Simulation summary

MnCoPd2 (Pmmm) by PBE -> unit cell dimension a 2.771 Å, lattice parameter b 3.722 Å, c-axis lattice parameter 5.465 Å, ρ 9.627 g/cm³, average nearest-neighbor distance 2.680 Å, minimum interatomic distance 2.668 Å
ZrTiSeTe3 (Pm), Sb replacing Te (site 3 of 6), 8.33% Sb doping by PBE+D3(BJ) -> unit cell dimension a 6.469 Å, lattice parameter b 3.717 Å, c-axis lattice parameter 12.75 Å, average distance from the impurity site to the 3 nearest atoms 2.875 Å, relative change in volume per atom -1.038 %
ZrSnSSe3 (P3m1) by PBE+D3(BJ) -> unit cell dimension a 3.754 Å, c-axis lattice parameter 11.95 Å
Si2GeSn (R3m), Mg replacing Sn, site fraction 1/7 by r2SCAN -> unit cell dimension a 4.048 Å, c-axis lattice parameter 20.36 Å, average distance from the impurity site to the 4 nearest atoms 2.549 Å, relative change in volume per atom -0.521 %
Sn2GeSiO8 (C2) by PBEsol -> unit cell dimension a 7.038 Å, lattice parameter b 7.026 Å, c-axis lattice parameter 7.669 Å
LuNaSSe (I41md) by r2SCAN -> unit cell dimension a 5.581 Å, c-axis lattice parameter 11.58 Å
NbTi3O8 (Pmm2), Bi substituting for Ti (site 1 of 3), 1 in 6 by r2SCAN -> unit cell dimension a 3.875 Å, lattice parameter b 6.512 Å, c-axis lattice parameter 8.391 Å, average distance from the impurity site to the 5 nearest atoms 2.253 Å, relative change in volume per atom 0.923 %
6H-SiC (P63mc) by PBEsol -> unit cell dimension a 3.080 Å, c-axis lattice parameter 15.12 Å [measured: a = 3.081, c = 15.127 Å (6H hexagonal, 300 K, synchrotron powder XRD)]
rock-salt tin(II) sulfide by PBEsol -> unit cell dimension a 5.742 Å [measured: a = 5.8 Å (NaCl type, 298 K)]
BiSbSeTe2 (Cm), Cl replacing Se (3-fold site), site fraction 1/6 by r2SCAN+D3(BJ) -> unit cell dimension a 7.530 Å, lattice parameter b 4.259 Å, c-axis lattice parameter 20.11 Å, average distance from the impurity site to the 3 nearest atoms 3.012 Å, relative change in volume per atom 0.721 %
Al7P2As5 (R3m), Be replacing Al (site 1 of 7), site fraction 1/21 by r2SCAN -> unit cell dimension a 3.955 Å, c-axis lattice parameter 67.93 Å, average distance from the impurity site to the 4 nearest atoms 2.284 Å, relative change in volume per atom -1.127 %
In4Sb3As (P-43m) by PBE -> unit cell dimension a 6.528 Å
kesterite copper zinc tin selenide, Pb replacing Sn, site fraction 1/4 by PBEsol -> unit cell dimension a 5.684 Å, c-axis lattice parameter 11.35 Å, average distance from the impurity site to the 4 nearest atoms 2.707 Å, relative change in volume per atom 0.796 %
Cr, (111) film, about 7 Å thick by PBEsol -> unit cell dimension a 3.981 Å, average nearest-neighbor distance 2.287 Å, thickness t measured between outermost atomic centres 6.025 Å
PdNiGeSi (Pmn21), Al replacing Si, site fraction 1/8 by PBE -> unit cell dimension a 3.455 Å, lattice parameter b 5.557 Å, c-axis lattice parameter 6.047 Å, average distance from the impurity site to the 8 nearest atoms 2.596 Å, relative change in volume per atom 0.311 %
HfZrSi2, slab model of the (100) surface, slab thickness of about 11 Å, surface indexed in the ordered cell by PBE -> unit cell dimension a 3.799 Å, lattice parameter b 6.957 Å, average nearest-neighbor distance 2.618 Å, thickness t measured between outermost atomic centres 9.081 Å
SnPbGe2Se4 (Pm) by rVV10 -> unit cell dimension a 4.530 Å, lattice parameter b 4.125 Å, c-axis lattice parameter 11.64 Å
InGaAlAs3 (P3m1) by PBE -> unit cell dimension a 4.169 Å, c-axis lattice parameter 10.21 Å
InAgTe2 (P-421m) by PBE -> unit cell dimension a 7.332 Å, c-axis lattice parameter 4.444 Å, ρ 6.645 g/cm³, average nearest-neighbor distance 2.894 Å, minimum interatomic distance 2.862 Å [measured: InAgTe2 (chalcopyrite, I-42d): density 6.12 g/cm³ (X-ray)]
LaB2O4Cl (P-1), Co replacing B (site 1 of 2), site fraction 1/8 by PBEsol -> unit cell dimension a 4.285 Å, lattice parameter b 6.625 Å, c-axis lattice parameter 8.169 Å, average distance from the impurity site to the 3 nearest atoms 1.808 Å, relative change in volume per atom 3.063 %
theta-aluminium oxide (C2/m) by PBE -> unit cell dimension a 11.95 Å, lattice parameter b 2.945 Å, c-axis lattice parameter 5.679 Å [measured: a = 11.795, b = 2.91, c = 5.621 Å (powder, diffraction structure refinement, on the paper's own axes)]
Bi3SbTe6 (Cm) by PBE+D3(BJ) -> unit cell dimension a 20.18 Å, lattice parameter b 4.354 Å, c-axis lattice parameter 7.549 Å, ρ 7.639 g/cm³, average nearest-neighbor distance 3.068 Å, lattice parameter β (conventional cell) 97.12 degrees
ThReB4 (Cmmm), Mn substituting for Re, 1 in 4 by r2SCAN (remark: doubtful: a missing or small moment may come from starting with too little spin, or none) -> unit cell dimension a 7.454 Å, lattice parameter b 9.549 Å, c-axis lattice parameter 3.707 Å, average distance from the impurity site to the 11 nearest atoms 2.408 Å, relative change in volume per atom -1.405 %
Pt3Se4Te2 (P-3m1) by PBE+D3(BJ) -> unit cell dimension a 3.875 Å, c-axis lattice parameter 14.69 Å
marcasite iron disulphide (Pnnm), Rh replacing Fe, site fraction 1/8 by PBEsol -> unit cell dimension a 4.402 Å, lattice parameter b 5.379 Å, c-axis lattice parameter 3.381 Å, average distance from the impurity site to the 6 nearest atoms 2.311 Å, relative change in volume per atom 2.748 %
argentous oxide (Cmme), +1.6% biaxial strain in the (110) plane by PBEsol -> unit cell dimension a 6.431 Å, lattice parameter b 6.758 Å, c-axis lattice parameter 4.779 Å
lead zirconate titanate 50/50 (Amm2) by PBE -> unit cell dimension a 4.014 Å, lattice parameter b 8.007 Å, c-axis lattice parameter 8.983 Å, ρ 7.471 g/cm³, average nearest-neighbor distance 2.034 Å, minimum interatomic distance 1.747 Å
zirconium mononitride (P-3m1), C replacing N, site fraction 1/18 by PBEsol -> unit cell dimension a 3.179 Å, c-axis lattice parameter 5.633 Å, average distance from the impurity site to the 6 nearest atoms 2.308 Å, relative change in volume per atom 0.540 %
PbGeO2 (Pc) by rev-vdW-DF2 -> unit cell dimension a 4.973 Å, lattice parameter b 5.520 Å, c-axis lattice parameter 5.179 Å, ρ 7.291 g/cm³, average nearest-neighbor distance 2.004 Å, lattice parameter β (conventional cell) 92.59 degrees
Nb3W3C5 (Cm) by PBEsol -> unit cell dimension a 5.376 Å, lattice parameter b 9.330 Å, c-axis lattice parameter 5.334 Å, lattice parameter β (conventional cell) 109.9 degrees
PbGe7 (Pmm2), As replacing Ge (site 4 of 5), site fraction 1/28 by r2SCAN -> unit cell dimension a 4.109 Å, lattice parameter b 8.327 Å, c-axis lattice parameter 5.869 Å, average distance from the impurity site to the 4 nearest atoms 2.634 Å, relative change in volume per atom 0.896 %
Ga3PAsSb (P3m1) by LDA -> unit cell dimension a 4.022 Å, c-axis lattice parameter 9.886 Å